First-principles data

[r2SCAN+U] CaMnTi8P12O48 (No. 148): stiffness matrix element C11 = 157 GPa, stiffness matrix element C12 = 26.6 GPa, stiffness matrix element C13 = 71.7 GPa, stiffness matrix element C33 = 148 GPa, stiffness matrix element C44 = 61.5 GPa, stiffness matrix element C14 = 8.8 GPa
[r2SCAN+U] perovskite dysprosium chromite: stiffness matrix element C11 = 348 GPa, stiffness matrix element C12 = 136 GPa, stiffness matrix element C13 = 172 GPa, stiffness matrix element C22 = 358 GPa, stiffness matrix element C23 = 126 GPa, stiffness matrix element C33 = 326 GPa
[r2SCAN+rVV10] C13H13NO2 (No. 4): stiffness matrix element C46 = 1.2 GPa
[r2SCAN meta-GGA] PdNi5B2 (No. 71): stiffness matrix element C11 = 239 GPa, stiffness matrix element C12 = 182 GPa, stiffness matrix element C13 = 196 GPa, stiffness matrix element C22 = 368 GPa, stiffness matrix element C23 = 162 GPa, stiffness matrix element C33 = 293 GPa
[r2SCAN meta-GGA] TiHfSc2As4 (No. 10): stiffness matrix element C11 = 185 GPa, stiffness matrix element C12 = 45.7 GPa, stiffness matrix element C13 = 67.7 GPa, stiffness matrix element C22 = 193 GPa, stiffness matrix element C23 = 68.5 GPa, stiffness matrix element C33 = 173 GPa
[r2SCAN meta-GGA] C40 tantalum disilicide (No. 180): stiffness matrix element C11 = 383 GPa, stiffness matrix element C12 = 75.9 GPa, stiffness matrix element C13 = 92.3 GPa, stiffness matrix element C33 = 493 GPa, stiffness matrix element C44 = 149 GPa; vs experiment: C11 = 375.3 GPa (resonant ultrasound spectroscopy), C12 = 78.4 GPa (resonant ultrasound spectroscopy), C13 = 90.1 GPa (resonant ultrasound spectroscopy), C33 = 476.7 GPa (at room temperature, by resonant ultrasound spectroscopy), C44 = 143.7 GPa (resonant ultrasound spectroscopy)
[r2SCAN+rVV10] C16H6AuCuF10N2 (P1): stiffness matrix element C11 = 19.5 GPa, stiffness matrix element C12 = 5.9 GPa, stiffness matrix element C13 = 8.6 GPa, stiffness matrix element C22 = 34.5 GPa, stiffness matrix element C23 = 16.5 GPa, stiffness matrix element C33 = 29.3 GPa
[r2SCAN meta-GGA] Au3Er (No. 59): stiffness matrix element C11 = 180 GPa, stiffness matrix element C12 = 90.6 GPa, stiffness matrix element C13 = 92.7 GPa, stiffness matrix element C22 = 138 GPa, stiffness matrix element C23 = 108 GPa, stiffness matrix element C33 = 199 GPa